Relaxed structures from a DFT study of interstitial Cr in Si2ON2 (Cmc21)

They can include metastable forms and reference structures, such as a clean host or a free molecule. Learned potentials proposed many of the starting structures, and made any amorphous part.

A periodic cell (CrN32O16Si32, charge +2, atomic moments summing to 3.4 μB), relaxed in r2SCAN with forces of up to 0.10 eV/Å left:
81
Lattice="8.8846 -5.5009 0 -8.8846 -5.5009 0 0 -5.5009 -9.712" pbc="T T T"
O 0.061 -15.253 -9.513
O 4.416 -12.534 -9.45
O 0 -9.813 -9.466
O -4.473 -12.641 -9.416
Cr -0.3 -13.218 -9.229
N 2.529 -14.475 -8.966
N -2.237 -14.288 -8.955
N 1.76 -11.817 -9.012
N -6.967 -11.739 -8.971
N -1.857 -11.686 -8.983
N 6.94 -11.643 -8.958
N 2.508 -9.008 -8.98
N -2.521 -8.9 -8.962
Si 1.586 -11.854 -7.261
Si -6.003 -9.118 -7.277
Si 2.91 -9.109 -7.312
Si -2.878 -9.022 -7.279
Si 6.079 -9.029 -7.276
Si 1.576 -6.37 -7.282
Si -1.56 -6.298 -7.273
Si -1.611 -11.754 -7.225
O 4.511 -9.407 -7.199
O -0.025 -12.167 -7.07
O -0.002 -6.675 -7.051
O -4.43 -9.411 -7.03
N 2.489 -13.107 -6.537
N -2.528 -13.01 -6.524
N -6.937 -10.357 -6.539
N 1.998 -10.357 -6.545
N 7.001 -10.265 -6.538
N -1.927 -10.248 -6.529
N 2.518 -7.611 -6.548
N -2.523 -7.512 -6.537
Si 1.594 -10.2 -4.866
Si -6.005 -7.453 -4.856
Si -2.872 -7.378 -4.857
Si 2.864 -7.449 -4.866
Si 1.578 -4.697 -4.861
Si -1.546 -4.625 -4.851
Si -1.554 -10.125 -4.846
Si 5.993 -7.379 -4.839
O 0.027 -9.839 -4.637
O -4.445 -7.077 -4.607
O 4.422 -7.073 -4.596
O 0.023 -4.312 -4.593
N 1.923 -11.725 -4.122
N -1.95 -11.639 -4.11
N -6.345 -8.978 -4.117
N 2.534 -8.972 -4.122
N -2.479 -8.885 -4.101
N 6.393 -8.893 -4.108
N 1.89 -6.233 -4.117
N -1.926 -6.143 -4.109
Si 2.891 -9.117 -2.454
Si -2.879 -9.055 -2.446
Si -7.316 -6.37 -2.449
Si 1.561 -6.37 -2.442
Si -1.578 -6.292 -2.442
Si 7.313 -6.312 -2.445
Si 2.879 -3.62 -2.441
Si -2.87 -3.545 -2.439
O -0.009 -12.144 -2.17
O -4.431 -9.414 -2.156
O 4.459 -9.407 -2.17
O -0.021 -6.689 -2.08
N 1.984 -10.369 -1.693
N -1.927 -10.284 -1.688
N -6.4 -7.615 -1.685
N 2.476 -7.62 -1.684
N -2.531 -7.526 -1.685
N 6.366 -7.531 -1.678
N 1.949 -4.867 -1.687
N -1.931 -4.783 -1.68
Si 2.882 -7.465 -0.027
Si -2.931 -7.363 -0.038
Si -7.222 -4.736 -0.029
Si 1.548 -4.702 -0.03
Si 7.34 -4.697 -0.043
Si -1.566 -4.592 -0.022
Si 2.834 -1.986 -0.017
Si -2.895 -1.883 -0.01

A periodic cell (CrN32O16Si32, charge +1, net moment 5 μB), relaxed in HSE06:
81
Lattice="8.8846 -5.5009 0 -8.8846 -5.5009 0 0 -5.5009 -9.712" pbc="T T T"
Cr -0.01 -13.036 -9.651
O -0.009 -15.278 -9.497
O -4.468 -12.57 -9.459
O 4.449 -12.569 -9.459
O -0.01 -9.831 -9.472
N -2.517 -14.436 -8.965
N 2.498 -14.436 -8.965
N -6.976 -11.691 -8.961
N -1.898 -11.715 -8.981
N 1.878 -11.716 -8.981
N 6.957 -11.69 -8.961
N -2.52 -8.939 -8.962
N 2.5 -8.94 -8.962
Si -1.591 -11.825 -7.265
Si 1.571 -11.825 -7.265
Si -6.019 -9.081 -7.283
Si -2.884 -9.074 -7.285
Si 2.864 -9.074 -7.285
Si 5.999 -9.081 -7.283
Si -1.577 -6.328 -7.279
Si 1.557 -6.328 -7.279
O -0.01 -12.148 -7.032
O -4.452 -9.405 -7.042
O 4.432 -9.406 -7.043
O -0.01 -6.651 -7.029
N -2.517 -13.068 -6.535
N 2.496 -13.068 -6.535
N -6.954 -10.315 -6.537
N -1.959 -10.316 -6.535
N 1.939 -10.317 -6.536
N 6.934 -10.315 -6.536
N -2.51 -7.567 -6.536
N 2.49 -7.567 -6.536
Si -1.581 -10.169 -4.86
Si 1.562 -10.169 -4.86
Si -6.015 -7.417 -4.857
Si -2.878 -7.419 -4.863
Si 2.859 -7.419 -4.864
Si 5.996 -7.417 -4.857
Si -1.578 -4.662 -4.864
Si 1.559 -4.662 -4.864
O -0.009 -9.849 -4.623
O -4.446 -7.092 -4.612
O 4.427 -7.092 -4.612
O -0.009 -4.336 -4.615
N -1.958 -11.678 -4.109
N 1.938 -11.679 -4.109
N -6.394 -8.928 -4.108
N -2.505 -8.927 -4.108
N 2.486 -8.927 -4.108
N 6.375 -8.928 -4.108
N -1.943 -6.179 -4.111
N 1.923 -6.179 -4.11
Si -2.888 -9.084 -2.443
Si 2.868 -9.084 -2.444
Si -7.324 -6.331 -2.439
Si -1.598 -6.322 -2.444
Si 1.578 -6.322 -2.444
Si 7.304 -6.331 -2.439
Si -2.881 -3.574 -2.438
Si 2.861 -3.575 -2.438
O -0.01 -12.143 -2.188
O -4.455 -9.402 -2.184
O 4.435 -9.402 -2.184
O -0.01 -6.671 -2.14
N -1.96 -10.321 -1.681
N 1.941 -10.321 -1.681
N -6.402 -7.572 -1.678
N -2.514 -7.57 -1.679
N 2.494 -7.57 -1.679
N 6.382 -7.572 -1.678
N -1.954 -4.82 -1.679
N 1.934 -4.82 -1.679
Si -2.917 -7.428 -0.011
Si 2.897 -7.428 -0.011
Si -7.299 -4.687 -0.013
Si -1.581 -4.654 -0.012
Si 1.561 -4.655 -0.012
Si 7.28 -4.687 -0.013
Si -2.867 -1.922 -0.007
Si 2.848 -1.922 -0.008

A periodic cell (CrN32O16Si32, net moment 4 μB), relaxed in HSE06:
81
Lattice="8.8846 -5.5009 0 -8.8846 -5.5009 0 0 -5.5009 -9.712" pbc="T T T"
O 0.003 -15.229 -9.516
O -4.469 -12.577 -9.478
O 4.462 -12.566 -9.477
O -0.002 -9.833 -9.515
Cr -0.016 -12.691 -9.324
N -2.509 -14.434 -8.982
N 2.519 -14.444 -8.973
N -6.983 -11.693 -8.978
N -1.897 -11.721 -9.01
N 1.876 -11.735 -8.983
N 6.981 -11.686 -8.984
N 2.507 -8.953 -8.976
N -2.51 -8.944 -8.984
Si -6.002 -9.078 -7.286
Si -2.846 -9.117 -7.299
Si 2.859 -9.111 -7.293
Si 6.019 -9.064 -7.293
Si -1.571 -6.336 -7.298
Si 1.569 -6.34 -7.291
Si -1.28 -11.897 -7.201
Si 1.319 -11.893 -7.183
O -4.429 -9.407 -7.051
O 4.444 -9.383 -7.055
O -0.001 -6.644 -7.04
N -2.435 -13.074 -6.564
N 2.459 -13.083 -6.558
N -1.875 -10.331 -6.582
N 1.909 -10.335 -6.569
N 6.931 -10.33 -6.552
N -2.487 -7.587 -6.561
N 2.483 -7.59 -6.552
N -6.925 -10.335 -6.545
O 0.018 -12.041 -6.118
Si -1.532 -10.187 -4.896
Si 1.549 -10.19 -4.886
Si -6.022 -7.422 -4.891
Si -2.865 -7.441 -4.89
Si 2.873 -7.439 -4.883
Si 6.031 -7.415 -4.902
Si -1.573 -4.673 -4.88
Si 1.575 -4.678 -4.874
O -4.439 -7.123 -4.664
O 4.447 -7.113 -4.676
O 0.002 -4.373 -4.633
O 0.009 -9.794 -4.544
N -1.983 -11.664 -4.107
N 1.996 -11.668 -4.098
N -6.394 -8.933 -4.119
N -2.489 -8.945 -4.139
N 2.501 -8.945 -4.129
N 6.394 -8.928 -4.127
N -1.935 -6.194 -4.122
N 1.938 -6.197 -4.112
Si -2.873 -9.093 -2.473
Si 2.876 -9.095 -2.463
Si -7.306 -6.335 -2.452
Si 7.311 -6.327 -2.459
Si -2.868 -3.572 -2.461
Si 2.87 -3.583 -2.453
Si -1.591 -6.332 -2.449
Si 1.587 -6.339 -2.44
O 0.001 -12.141 -2.215
O -4.444 -9.408 -2.213
O 4.448 -9.4 -2.206
O -0.003 -6.674 -2.099
N -1.947 -10.321 -1.692
N 1.957 -10.33 -1.685
N -6.402 -7.587 -1.681
N -2.514 -7.581 -1.699
N 2.501 -7.589 -1.681
N 6.397 -7.574 -1.689
N -1.947 -4.818 -1.704
N 1.955 -4.832 -1.688
Si -2.911 -7.421 -0.022
Si 2.905 -7.427 -0.008
Si -7.299 -4.676 -0.022
Si -1.584 -4.67 -0.028
Si 1.576 -4.676 -0.016
Si 7.304 -4.67 -0.028
Si -2.853 -1.923 -0.019
Si 2.847 -1.931 -0.013

A periodic cell (CrN32O16Si32, charge -1, net moment 5 μB), relaxed in HSE06 with forces of up to 0.19 eV/Å left:
81
Lattice="8.8846 -5.5009 0 -8.8846 -5.5009 0 0 -5.5009 -9.712" pbc="T T T"
O 0.003 -15.26 -9.515
O -4.467 -12.592 -9.493
O 4.473 -12.59 -9.493
O 0.003 -9.83 -9.534
Cr 0.002 -13.016 -9.122
N -2.523 -14.435 -8.985
N 2.528 -14.435 -8.986
N -6.973 -11.69 -8.986
N -1.922 -11.704 -9
N 1.927 -11.704 -9
N 6.978 -11.689 -8.987
N 2.495 -8.95 -8.986
N -2.49 -8.95 -8.984
Si -2.837 -9.122 -7.303
Si 2.842 -9.122 -7.304
Si -6.009 -9.049 -7.293
Si 6.014 -9.049 -7.292
Si -1.573 -6.333 -7.301
Si 1.577 -6.334 -7.301
Si -1.207 -11.899 -7.158
Si 1.212 -11.899 -7.157
O -4.431 -9.376 -7.057
O 4.436 -9.374 -7.058
O 0.002 -6.627 -7.051
N -2.422 -13.071 -6.554
N 2.428 -13.072 -6.554
N -6.917 -10.328 -6.559
N -1.87 -10.323 -6.569
N 1.877 -10.324 -6.569
N 6.922 -10.328 -6.558
N -2.478 -7.587 -6.564
N 2.483 -7.587 -6.563
O 0.002 -11.977 -5.92
Si -1.52 -10.192 -4.89
Si 1.525 -10.194 -4.89
Si -6.035 -7.412 -4.902
Si -2.87 -7.444 -4.896
Si 2.875 -7.443 -4.895
Si 6.04 -7.412 -4.902
Si -1.577 -4.673 -4.887
Si 1.583 -4.674 -4.888
O -4.446 -7.131 -4.684
O 4.451 -7.132 -4.684
O 0.003 -4.391 -4.653
O 0.003 -9.753 -4.493
N -2.015 -11.65 -4.086
N 2.019 -11.651 -4.085
N -6.403 -8.923 -4.125
N -2.493 -8.944 -4.139
N 2.497 -8.944 -4.141
N 6.408 -8.922 -4.123
N -1.962 -6.185 -4.132
N 1.966 -6.185 -4.131
Si -2.876 -9.083 -2.474
Si 2.88 -9.083 -2.475
Si -7.301 -6.324 -2.453
Si -1.584 -6.334 -2.461
Si 1.588 -6.335 -2.46
Si 7.306 -6.323 -2.454
Si -2.854 -3.579 -2.459
Si 2.859 -3.579 -2.46
O 0.002 -12.122 -2.221
O -4.45 -9.399 -2.223
O 4.454 -9.399 -2.224
O 0.002 -6.67 -2.217
N -1.959 -10.319 -1.687
N 1.964 -10.319 -1.688
N -6.405 -7.581 -1.685
N -2.512 -7.577 -1.705
N 2.517 -7.577 -1.703
N 6.41 -7.58 -1.686
N -1.938 -4.823 -1.709
N 1.943 -4.823 -1.71
Si -2.891 -7.396 -0.019
Si 2.896 -7.396 -0.018
Si -7.281 -4.672 -0.026
Si -1.571 -4.7 -0.023
Si 1.575 -4.701 -0.024
Si 7.286 -4.671 -0.025
Si -2.845 -1.94 -0.017
Si 2.85 -1.939 -0.016

A periodic cell (CrN32O16Si32, charge -3, net moment 1 μB), relaxed in HSE06:
81
Lattice="8.8846 -5.5009 0 -8.8846 -5.5009 0 0 -5.5009 -9.712" pbc="T T T"
Si -2.79 -7.504 -9.705
Si 2.796 -7.499 -9.706
O 0.001 -15.306 -9.531
O -4.508 -12.678 -9.491
O 4.513 -12.688 -9.486
Cr 0.004 -12.145 -9.149
N -2.505 -14.435 -8.976
N 2.502 -14.432 -8.978
N -6.965 -11.691 -8.97
N -2.032 -11.652 -8.992
N 6.968 -11.693 -8.971
N 2.039 -11.646 -8.993
N -2.4 -8.988 -8.964
N 2.41 -8.985 -8.967
Si -2.825 -9.159 -7.327
Si 2.829 -9.156 -7.328
Si -6.014 -9.054 -7.296
Si 6.018 -9.056 -7.294
Si -1.579 -6.356 -7.294
Si 1.583 -6.355 -7.293
Si -1.223 -11.884 -7.25
Si 1.227 -11.882 -7.248
O -4.432 -9.388 -7.089
O 4.435 -9.386 -7.082
O 0.002 -6.63 -7.029
N -2.477 -7.616 -6.552
N 2.481 -7.615 -6.55
N -2.42 -13.09 -6.549
N 2.428 -13.088 -6.549
N -6.902 -10.351 -6.545
N -1.911 -10.353 -6.535
N 1.915 -10.351 -6.536
N 6.905 -10.353 -6.543
O 0.001 -12.016 -6.021
Si -1.529 -10.229 -4.884
Si 1.535 -10.228 -4.884
Si -2.867 -7.478 -4.885
Si 2.873 -7.474 -4.885
Si -6.043 -7.442 -4.904
Si 6.049 -7.444 -4.905
Si -1.583 -4.707 -4.874
Si 1.586 -4.706 -4.875
O -4.446 -7.164 -4.671
O 4.453 -7.162 -4.673
O 0.002 -4.426 -4.661
O 0.003 -9.8 -4.495
N -2.012 -11.684 -4.074
N 2.018 -11.683 -4.073
N -2.495 -8.975 -4.117
N 2.5 -8.972 -4.12
N 6.412 -8.951 -4.113
N -6.409 -8.95 -4.115
N -1.949 -6.225 -4.117
N 1.954 -6.223 -4.116
Si -2.902 -9.101 -2.453
Si 2.907 -9.1 -2.455
Si -1.576 -6.36 -2.426
Si 1.583 -6.359 -2.426
Si -7.294 -6.337 -2.435
Si 7.298 -6.338 -2.436
Si -2.807 -3.623 -2.428
Si 2.812 -3.619 -2.43
O 0.002 -12.075 -2.231
O -4.479 -9.423 -2.224
O 4.483 -9.427 -2.223
O 0.004 -6.787 -2.173
N -1.988 -10.339 -1.67
N 1.99 -10.336 -1.672
N -6.42 -7.603 -1.679
N -2.539 -7.594 -1.694
N 2.548 -7.593 -1.694
N 6.425 -7.605 -1.679
N -1.873 -4.849 -1.712
N 1.88 -4.847 -1.714
O 0.005 -3.5 -0.257
Si -2.909 -7.388 0
Si 2.913 -7.386 0
Si -7.295 -4.672 -0.012
Si 7.295 -4.673 -0.011
Si -1.228 -4.646 -0.023
Si 1.239 -4.646 -0.025

A periodic cell (CrN32O16Si32, charge +4), relaxed in HSE06 with forces of up to 0.11 eV/Å left:
81
Lattice="8.8846 -5.5009 0 -8.8846 -5.5009 0 0 -5.5009 -9.712" pbc="T T T"
O 4.458 -12.596 -9.482
O 0.041 -15.406 -9.431
O -0.001 -9.894 -9.434
O -4.421 -12.613 -9.129
N -2.442 -14.462 -8.986
N 2.538 -14.449 -8.975
N 1.972 -11.708 -8.965
N 6.941 -11.704 -8.966
N 2.485 -8.966 -8.986
N -2.502 -8.945 -8.977
N -6.882 -11.673 -8.941
N -1.957 -11.668 -8.946
Si 1.672 -11.905 -7.299
Si -1.421 -11.762 -7.329
Si -5.978 -9.147 -7.317
Si -2.869 -9.144 -7.318
Si 2.797 -9.118 -7.345
Si 6.124 -9.114 -7.346
Si -1.639 -6.4 -7.301
Si 1.456 -6.266 -7.327
O -4.424 -9.803 -7.128
O 4.46 -8.85 -7.106
Cr 4.456 -6.868 -7.112
O 0.081 -12.206 -7.013
O -0.048 -6.705 -7.02
N -2.54 -12.991 -6.615
N 2.57 -7.496 -6.611
N 2.067 -10.374 -6.526
N 6.854 -10.37 -6.527
N -6.953 -10.339 -6.527
N -1.892 -10.333 -6.53
N -6.259 -7.629 -6.547
N -2.591 -7.626 -6.548
O 4.459 -6.967 -5.127
Si -1.499 -10.155 -4.848
Si 1.646 -10.213 -4.847
Si -5.974 -7.468 -4.845
Si -2.875 -7.465 -4.845
Si 2.813 -7.406 -4.837
Si 6.106 -7.402 -4.839
Si -1.609 -4.709 -4.848
Si 1.537 -4.657 -4.846
O 0.08 -9.854 -4.666
O -0.042 -4.352 -4.667
O -4.424 -7.154 -4.546
N -1.899 -11.683 -4.104
N 1.993 -11.711 -4.111
N -6.398 -8.958 -4.092
N -2.448 -8.955 -4.092
N 2.585 -8.928 -4.14
N 6.337 -8.924 -4.142
N -1.958 -6.206 -4.112
N 1.934 -6.186 -4.102
Si -2.861 -9.122 -2.429
Si 2.899 -9.09 -2.428
Si -7.264 -6.355 -2.438
Si -1.585 -6.352 -2.44
Si 1.54 -6.359 -2.414
Si 7.38 -6.356 -2.415
Si -2.863 -3.585 -2.429
Si 2.899 -3.624 -2.428
O -4.423 -9.479 -2.191
O 4.461 -9.411 -2.186
O -8.826 -6.707 -2.189
O -0.024 -6.706 -2.189
N -1.887 -10.337 -1.69
N 1.966 -10.335 -1.7
N -6.29 -7.577 -1.663
N -2.56 -7.574 -1.664
N 2.505 -7.585 -1.695
N 6.412 -7.58 -1.696
N -1.928 -4.829 -1.702
N 1.927 -4.84 -1.689
Si -2.81 -7.448 -0.001
Si 2.903 -7.433 -0.028
Si -7.28 -4.654 -0.039
Si 1.551 -4.728 -0.03
Si 7.371 -4.727 -0.03
Si -1.564 -4.649 -0.042
Si 2.853 -1.952 -0.001
Si -2.871 -1.93 -0.029

A periodic cell (CrN32O16Si32, charge -4, net moment 2 μB), relaxed in HSE06 with forces of up to 0.14 eV/Å left:
81
Lattice="8.8846 -5.5009 0 -8.8846 -5.5009 0 0 -5.5009 -9.712" pbc="T T T"
Si -2.795 -7.512 -9.704
Si 2.8 -7.513 -9.704
O 0.003 -15.378 -9.547
O -4.504 -12.701 -9.507
O 4.508 -12.702 -9.504
N -2.503 -14.433 -8.982
N 2.509 -14.435 -8.981
Cr 0.001 -12.078 -9.036
N -6.94 -11.693 -8.965
N 6.943 -11.692 -8.967
N -2.052 -11.622 -9.022
N 2.058 -11.624 -9.013
N -2.386 -8.985 -8.965
N 2.391 -8.986 -8.964
Si -2.817 -9.174 -7.332
Si 2.823 -9.172 -7.331
Si -6.015 -9.046 -7.3
Si 6.022 -9.043 -7.301
Si -1.585 -6.355 -7.297
Si 1.588 -6.356 -7.296
Si -1.194 -11.908 -7.198
Si 1.21 -11.906 -7.205
O -4.43 -9.385 -7.097
O 4.436 -9.379 -7.097
O 0.001 -6.622 -7.046
N -2.472 -7.622 -6.553
N 2.474 -7.622 -6.551
N -2.438 -13.089 -6.524
N 2.447 -13.09 -6.525
N -6.895 -10.351 -6.547
N -1.929 -10.367 -6.516
N 1.939 -10.368 -6.515
N 6.899 -10.35 -6.548
O 0.005 -11.95 -5.905
Si -1.516 -10.239 -4.88
Si 1.522 -10.241 -4.88
Si -2.86 -7.487 -4.888
Si 2.864 -7.486 -4.886
Si -6.032 -7.444 -4.89
Si 6.037 -7.443 -4.89
Si -1.587 -4.706 -4.88
Si 1.59 -4.707 -4.879
O -4.436 -7.172 -4.656
O 4.441 -7.171 -4.657
O 0.002 -4.432 -4.673
O 0.003 -9.77 -4.465
N -2.03 -11.681 -4.059
N 2.035 -11.682 -4.059
N -6.409 -8.952 -4.113
N -2.489 -8.979 -4.116
N 2.494 -8.979 -4.115
N 6.413 -8.951 -4.114
N -1.968 -6.218 -4.132
N 1.971 -6.219 -4.129
Si -2.899 -9.097 -2.454
Si 2.902 -9.097 -2.452
Si -1.57 -6.36 -2.444
Si 1.571 -6.36 -2.441
Si -7.29 -6.337 -2.428
Si 7.294 -6.336 -2.428
Si -2.806 -3.623 -2.431
Si 2.81 -3.624 -2.43
O 0.001 -6.82 -2.316
O 0.002 -12.064 -2.242
O -4.478 -9.422 -2.228
O 4.482 -9.419 -2.227
N -1.994 -10.339 -1.666
N 1.999 -10.34 -1.666
N -6.422 -7.607 -1.678
N -2.532 -7.592 -1.704
N 2.534 -7.593 -1.7
N 6.426 -7.606 -1.679
N -1.867 -4.846 -1.739
N 1.872 -4.847 -1.737
O 0.002 -3.445 -0.312
Si -2.893 -7.373 -0.004
Si 2.897 -7.375 -0.002
Si -7.287 -4.676 -0.005
Si 7.292 -4.675 -0.006
Si -1.194 -4.645 -0.047
Si 1.196 -4.645 -0.045

A periodic cell (CrN32O16Si32, charge +4, net moment 4 μB), relaxed in HSE06 with forces of up to 0.13 eV/Å left:
81
Lattice="8.8846 -5.5009 0 -8.8846 -5.5009 0 0 -5.5009 -9.712" pbc="T T T"
Si -2.826 -12.934 -9.705
Si 2.865 -7.432 -9.706
O 0.024 -15.368 -9.467
O 4.46 -12.616 -9.528
O 0.014 -9.863 -9.473
O -4.423 -12.591 -9.158
N -2.466 -14.458 -8.982
N 2.528 -14.456 -8.975
N -6.945 -11.689 -8.968
N -1.9 -11.688 -8.968
N 1.989 -11.699 -8.968
N 6.929 -11.698 -8.968
N -2.492 -8.954 -8.974
N 2.504 -8.956 -8.983
Si 1.691 -11.891 -7.296
Si -1.4 -11.784 -7.331
Si -5.98 -9.153 -7.312
Si -2.871 -9.153 -7.311
Si 2.797 -9.095 -7.331
Si 6.126 -9.095 -7.33
Si -1.656 -6.391 -7.296
Si 1.436 -6.284 -7.333
O -4.425 -9.772 -7.114
O 4.461 -8.884 -7.067
O 0.115 -12.19 -7.01
Cr 4.461 -6.911 -7.042
O -0.079 -6.693 -7.016
N -2.455 -13.004 -6.604
N -6.245 -7.624 -6.552
N -2.604 -7.625 -6.551
N 2.493 -7.503 -6.604
N 2.08 -10.373 -6.523
N 6.841 -10.374 -6.522
N -6.976 -10.334 -6.543
N -1.876 -10.334 -6.542
O 4.461 -7.008 -5.064
Si -1.493 -10.17 -4.864
Si 1.648 -10.212 -4.856
Si -5.976 -7.471 -4.854
Si -2.872 -7.47 -4.853
Si 2.8 -7.416 -4.859
Si 6.121 -7.416 -4.859
Si -1.611 -4.711 -4.855
Si 1.528 -4.669 -4.865
O 0.082 -9.873 -4.652
O -0.046 -4.37 -4.65
O -4.424 -7.205 -4.519
N -1.903 -11.685 -4.103
N 2.01 -11.708 -4.109
N -6.426 -8.953 -4.094
N -2.421 -8.952 -4.093
N 2.571 -8.93 -4.134
N 6.349 -8.931 -4.134
N -1.972 -6.208 -4.109
N 1.938 -6.184 -4.104
Si -2.861 -9.116 -2.435
Si 2.891 -9.085 -2.437
Si -7.251 -6.357 -2.437
Si -1.599 -6.357 -2.438
Si 1.536 -6.345 -2.428
Si 7.385 -6.345 -2.428
Si -2.857 -3.582 -2.437
Si 2.901 -3.614 -2.436
O 0.064 -12.183 -2.193
O -4.423 -9.496 -2.241
O 4.46 -9.348 -2.171
O -0.027 -6.673 -2.188
N -1.905 -10.34 -1.685
N 1.982 -10.335 -1.696
N -6.281 -7.575 -1.669
N -2.566 -7.575 -1.668
N 2.47 -7.588 -1.687
N 6.449 -7.587 -1.687
N -1.951 -4.834 -1.695
N 1.947 -4.84 -1.685
Si 2.892 -7.442 -0.019
Si -7.297 -4.669 -0.032
Si -1.551 -4.668 -0.031
Si 1.571 -4.706 -0.019
Si 7.352 -4.707 -0.019
Si -2.858 -1.94 -0.019

A periodic cell (CrN32O16Si32, charge -3, net moment 3 μB), relaxed in HSE06 with forces of up to 0.10 eV/Å left:
81
Lattice="8.8846 -5.5009 0 -8.8846 -5.5009 0 0 -5.5009 -9.712" pbc="T T T"
Si -2.876 -12.903 -9.698
Si 2.881 -12.902 -9.698
Si -2.82 -7.505 -9.702
Si 2.826 -7.502 -9.702
O 0.002 -15.394 -9.529
O -4.476 -12.673 -9.48
O 4.481 -12.68 -9.475
Cr 0.003 -12.091 -9.22
N -2.505 -14.454 -8.975
N 2.506 -14.453 -8.976
N -6.932 -11.703 -8.963
N -1.951 -11.682 -8.975
N 1.957 -11.678 -8.977
N 6.936 -11.704 -8.964
N -2.413 -8.996 -8.971
N 2.421 -8.995 -8.972
Si -2.822 -9.166 -7.326
Si 2.827 -9.164 -7.326
Si -6.018 -9.062 -7.295
Si 6.022 -9.064 -7.294
Si -1.582 -6.362 -7.296
Si 1.586 -6.362 -7.295
Si -1.207 -11.897 -7.211
Si 1.211 -11.897 -7.211
O -4.432 -9.383 -7.082
O 4.436 -9.381 -7.078
O 0.002 -6.631 -7.047
N -2.412 -13.097 -6.543
N 2.418 -13.095 -6.543
N -6.899 -10.358 -6.543
N -1.913 -10.363 -6.529
N 1.918 -10.362 -6.53
N 6.903 -10.359 -6.541
N -2.469 -7.625 -6.549
N 2.474 -7.625 -6.548
O 0.001 -11.991 -5.978
Si -1.53 -10.223 -4.877
Si 1.535 -10.224 -4.877
Si -2.868 -7.477 -4.887
Si 2.873 -7.476 -4.886
Si -6.043 -7.441 -4.901
Si 6.048 -7.443 -4.901
Si -1.585 -4.706 -4.874
Si 1.59 -4.706 -4.875
O -4.447 -7.164 -4.681
O 4.453 -7.163 -4.681
O 0.002 -4.432 -4.661
O 0.003 -9.788 -4.492
N -2.016 -11.681 -4.071
N 2.021 -11.681 -4.071
N -2.493 -8.969 -4.112
N 2.498 -8.969 -4.114
N -6.407 -8.947 -4.115
N 6.411 -8.948 -4.113
N -1.97 -6.216 -4.118
N 1.975 -6.215 -4.117
Si -2.89 -9.097 -2.446
Si 2.894 -9.097 -2.447
Si -1.575 -6.352 -2.435
Si 1.581 -6.352 -2.435
Si -7.293 -6.341 -2.432
Si 7.297 -6.341 -2.433
Si -2.821 -3.615 -2.432
Si 2.826 -3.614 -2.433
O 0.003 -6.799 -2.267
O 0.002 -12.085 -2.244
O -4.468 -9.418 -2.222
O 4.472 -9.419 -2.221
N -1.983 -10.341 -1.668
N 1.986 -10.34 -1.669
N -6.4 -7.598 -1.677
N -2.521 -7.59 -1.683
N 2.529 -7.59 -1.683
N 6.405 -7.598 -1.677
N -1.882 -4.839 -1.718
N 1.888 -4.838 -1.72
O 0.005 -3.386 -0.301
Si -1.189 -4.582 -0.058
Si 1.198 -4.582 -0.059
Si -7.292 -4.693 -0.006
Si 7.295 -4.693 -0.005

A periodic cell (CrN32O16Si32, charge -1, net moment 3 μB), relaxed in HSE06 with forces of up to 0.18 eV/Å left:
81
Lattice="8.8846 -5.5009 0 -8.8846 -5.5009 0 0 -5.5009 -9.712" pbc="T T T"
O 0.002 -9.83 -9.559
O 0.003 -15.234 -9.504
O -4.473 -12.591 -9.501
O 4.477 -12.589 -9.502
N -1.942 -11.695 -9.054
N 1.944 -11.698 -9.052
N -2.518 -14.423 -8.982
N 2.524 -14.425 -8.983
Cr 0.001 -12.621 -8.988
N -6.976 -11.682 -8.986
N 6.979 -11.68 -8.987
N -2.483 -8.943 -8.986
N 2.487 -8.945 -8.987
Si -5.987 -9.057 -7.295
Si -2.822 -9.138 -7.305
Si 2.827 -9.138 -7.306
Si 5.993 -9.055 -7.295
Si -1.573 -6.331 -7.302
Si 1.577 -6.333 -7.302
Si -1.244 -11.951 -7.132
Si 1.25 -11.954 -7.133
O -4.414 -9.409 -7.071
O 4.419 -9.406 -7.073
O 0.002 -6.622 -7.048
N 1.871 -10.351 -6.57
N -6.91 -10.328 -6.558
N -1.863 -10.348 -6.569
N 6.915 -10.326 -6.557
N -2.472 -7.596 -6.566
N 2.475 -7.598 -6.565
N -2.492 -13.073 -6.539
N 2.499 -13.076 -6.538
O 0.003 -12.06 -5.944
Si -1.526 -10.208 -4.891
Si 1.532 -10.211 -4.891
Si -5.996 -7.42 -4.886
Si -2.844 -7.448 -4.894
Si 2.849 -7.449 -4.893
Si 6.001 -7.418 -4.886
Si -1.574 -4.668 -4.888
Si 1.579 -4.67 -4.889
O 0.003 -4.358 -4.66
O -4.413 -7.125 -4.643
O 4.418 -7.125 -4.643
O 0.003 -9.798 -4.5
N -2.027 -11.661 -4.087
N 2.031 -11.663 -4.086
N -2.482 -8.953 -4.142
N 2.487 -8.954 -4.144
N -6.381 -8.934 -4.129
N 6.387 -8.932 -4.128
N -1.919 -6.194 -4.136
N 1.923 -6.196 -4.135
Si -2.869 -9.092 -2.478
Si 2.874 -9.093 -2.479
Si -7.301 -6.327 -2.454
Si -1.579 -6.335 -2.456
Si 1.583 -6.337 -2.455
Si 7.306 -6.325 -2.455
Si -2.865 -3.577 -2.464
Si 2.87 -3.578 -2.464
O 0.002 -12.131 -2.231
O -4.443 -9.407 -2.221
O 4.448 -9.407 -2.222
O 0.001 -6.674 -2.138
N -1.948 -10.32 -1.684
N 1.954 -10.322 -1.685
N -6.404 -7.583 -1.688
N -2.517 -7.581 -1.721
N 2.52 -7.583 -1.719
N 6.407 -7.58 -1.689
N -1.936 -4.813 -1.731
N 1.942 -4.816 -1.731
Si -2.9 -7.402 -0.039
Si 2.905 -7.403 -0.038
Si -7.297 -4.657 -0.021
Si -1.579 -4.685 -0.046
Si 1.583 -4.687 -0.046
Si 7.302 -4.655 -0.02
Si -2.84 -1.931 -0.019
Si 2.844 -1.932 -0.018
